formula; symmetry; case; theory; result; experimental value
MgAgAs-type ErPdSb; -; -; PBEsol+SOC; net moment 0.86 μB per atom; -
scandium titanium nitride Sc2TiN3; Immm, orthorhombic; -; r²SCAN+SOC; energy of formation -2.11 eV per atom; -
lanthanum oxide; C2/m, monoclinic; -; mBEEF; volume 16.4 Å³ per atom; La2O3 (Ia-3): volume 18.62 Å³/atom (diffraction)
Ag2CdGeTe4; I-4, tetragonal; -; SevenNet-l3i5 (machine-learned potential); energy of formation -0.19 eV per atom; -
calcium manganese fluoride CaMnF6; R-3, rhombohedral; uniaxial strain ∥ [0001]: -4.5%; PBEsol+SOC; "largest spin moment on one atom 2.667 μB; largest orbital moment on one atom, in size 0.025 μB"; -
ordered Ga0.2Al0.8N; Immm, orthorhombic; -; HSE06+BSE; refractive index at 589 nm with excitons 2.346; -
zinc-blende cadmium telluride; F-43m, cubic; -; DFT (LDA); volume 32.6 Å³ per atom; volume 34.01 Å³/atom (diffraction)
4H-zinc sulfide; -; uniaxial strain ∥ [11-20]: -1%; DFT-r2SCAN; calculated band gap 2.71 eV; unstrained ZnS (4H, P63mc): band gap 3.85 eV